Simulation summary

We ran PBE on ZnRhTb (Pnma) and found that its volume is 19.1 Å³/atom.
We ran r2SCAN+rVV10 on NaIn4Br5 (Immm) and found that its magnetic moment is 0.00 Bohr magnetons per atom.
When Ag2TeS3 (Cc) is calculated with r²SCAN, the volume is 23.7 Å³/atom. Experimentally, Ag2TeS3 (Cc) has a volume of 22.90 Å³/atom (diffraction).
We ran r²SCAN on AlGaCo2Mn4 (P1) and found that its density ρ is 6.82 g/cc, its cohesive energy Ec is 3.78 eV atom⁻¹ and its electronic DOS g(EF) is 0.50 per eV per atom.
When AlCs3Cl6 (C2/m) is calculated with r2SCAN+rVV10, the calculated Eg is 5.16 eV.
When Al2SrH8 (C2/m) is calculated with HSE06, the magnetic moment is 0.00 Bohr magnetons per atom.
When MgRu2Si2 (I4/mmm) is calculated with r²SCAN, the formation enthalpy is -0.54 eV atom⁻¹.
When RhO(OH) (rhodium(III) oxide hydroxide) (P2_12_12_1) is calculated with r²SCAN, the formation enthalpy is -1.02 eV atom⁻¹.